In experiments on bulk ZrSe2 (P-3m1), the smallest direct gap is 1.61 eV.
Task: estimate the LAK result for a (100) slab of orthorhombic zirconium(IV) selenide (ZrSe2) (space group Pca21) (film thickness 13.3 Å).
Answer: calculated smallest direct gap 1.375 eV

Task: estimate the PBEsol result for orthorhombic Ca2LaRh (space group Cmcm).
Answer: formation energy -0.4 eV per atom

Q: What does HSE06 give for gamma-magnesium orthogermanate?
A: The formation energy is -2.5 eV per atom.

Q: What does rev-vdW-DF2 give for monoclinic Au3Sb2 (space group P21/c)?
A: The density of states within about 0.4 eV of the Fermi level is 0.353 states/eV per atom.

Task: estimate the HSE06 result for Re substituting for Mn in MnAgAl2 (space group P4/mmm) (1 in 8).
Answer: density of states within about 0.4 eV of the Fermi level 0.251 states/eV per atom, spin polarisation near the Fermi level -6.29 %, net spin moment of the cell 24.77 μB and largest spin moment on one atom 3.810 μB

Task: estimate the HSE06 result for a Sn_{In} center (site 2 of 3) in monoclinic In5GaN6 (space group P2) (substituted fraction x = 1/10) (remark: doubtful: it includes the strain energy of another functional's geometry).
Answer: substitution energy 0.7 eV

Q: What does vdW-DF-C09 give for triclinic Zn3CdGe4N8 (space group P1)?
A: The mean electron effective mass is 0.17 electron masses.

Task: estimate the PBEsol result for a Cl_{B} center in tetragonal ScMnFeB2 (space group I-4m2) (10% Cl-doped).
Answer: density of states within about 0.4 eV of the Fermi level 0.630 states/eV per atom, spin polarisation near the Fermi level 9.01 %, net spin moment of the cell 13.44 μB and largest spin moment on one atom 1.609 μB

Task: estimate the r2SCAN result for the (010) surface of Cd2ZnSeTe2 (space group Cm) (8.8 Å film).
Answer: ionization potential 5.7 eV

Q: What does PBEsol give for a V_{Pt} (q = 0) center (site 1 of 5) in tetragonal Sc3TaPt12 (space group P4/mmm) (32-atom cell, chemical potentials of the pure elements)?
A: The formation energy is 2.5 eV.

Task: estimate the HSE12s result for the (100) surface of RuNi4Al5 (space group C2/m) (11.8 Å film).
Answer: calculated band gap 0.0 eV

Q: What does PBEsol give for La3CeCo2Ni2N2 (space group Fmmm)?
A: The density of states within about 0.4 eV of the Fermi level is 1.438 states/eV per atom, the spin polarisation near the Fermi level is 23.22 % and the largest spin moment on one atom is 0.400 μB.